{"formula": "KNaIn2Si2", "sg": "P4mm", "xc": "DFT-HSE06", "V/N [Å3/atom]": 26.8}
{"formula": "trigonal ordered Sn₀.₂₅Si₀.₇₅", "sg": "P-3m1", "xc": "DFT-PBEsol", "ρ [g cm⁻³]": 3.622, "average nearest-neighbor distance [Å]": 2.415, "a [Å]": 4.013, "c-axis lattice parameter [Å]": 13.35, "mean distance between the tin site and the 4 closest atoms [Å]": 2.543}
{"formula": "rhombohedral AlMg₃ScO₆", "sg": "R3m", "xc": "MACE-MPA-0 (machine-learned potential)", "formation enthalpy [eV atom⁻¹]": -3.06}
{"formula": "tetragonal AgRh₂Ti₃", "sg": "P4/mmm", "xc": "DFT-r2SCAN", "spin polarization near the Fermi level [%]": 4.88, "largest atomic spin magnetic moment [μB]": 0.852, "intraband plasma frequency ωp (isotropic average) [eV]": 3.972, "basal-plane Drude plasma energy ħω_p [eV]": 4.335, "c-axis unscreened plasma energy [eV]": 3.123, "direction-averaged resistivity scaling figure of merit (ρ0λ) [10⁻¹⁶ Ω m²]": 11.96}
{"formula": "trigonal BiPbAu", "sg": "P3m1", "xc": "DFT-r2SCAN", "remark": "doubtful: it relaxed to a cell whose proportions differ from the given one's by over 8%", "V/N [Å3/atom]": 29.9}
{"formula": "tetragonal InGd₂CaS", "sg": "P4/mmm", "xc": "DFT-HSE06", "remark": "not the ground state", "V/N [Å3/atom]": 29.0}
{"formula": "monoclinic ZrCs₂Br₅Cl", "sg": "Cm", "xc": "DFT-r2SCAN", "remark": "doubtful", "reciprocal of the direction-averaged inverse hole effective mass [mₑ]": 2.145}
{"formula": "SbF3", "sg": "Ama2", "case": "at 2 GPa", "xc": "r²SCAN+D3(BJ)", "lowest optical phonon frequency at Γ (imaginary shown as negative) [cm-1]": 60.34}
{"formula": "trigonal Ag₂RbFrTe₂", "sg": "P-3m1", "case": "constrained to the FrKAg₂Te₂ lattice", "xc": "PET-MAD-S 1.6 (machine-learned potential)", "lowest optical phonon frequency at Γ (imaginary shown as negative) [cm-1]": 35.32}
{"formula": "orthorhombic PtPd₂Cs₂Se₄", "sg": "Fmmm", "case": "+0.75% equibiaxial strain in (010)", "xc": "DFT-PBEsol", "E_strained − E_unstrained [meV atom⁻¹]": 0.303, "average in-plane stress (tensile positive) [GPa]": 0.225}
{"formula": "WCrB2", "sg": "Amm2", "xc": "HISS", "DOS within ~0.2 eV of EF [states/eV per atom]": 0.320, "avg. Fermi velocity vF [10⁵ m/s]": 6.430}
{"formula": "NaBiTi2O6", "sg": "P4mm", "lab value": "Bi0.5Na0.5TiO3 (rhombohedral perovskite, R3c): band gap 3.3 eV", "xc": "PBE0", "theoretical lowest direct band-gap energy E_dir [eV]": 5.068}